Simulation summary

compound  space group  lab value  functional  V/N [A^3/atom]
spinel Y2CdS4  -  -  r²SCAN+rVV10  25
ZnGeP2  P-4m2  ZnGeP2 (I-42d): volume 20.05 Å³/atom (diffraction)  r2SCAN meta-GGA  20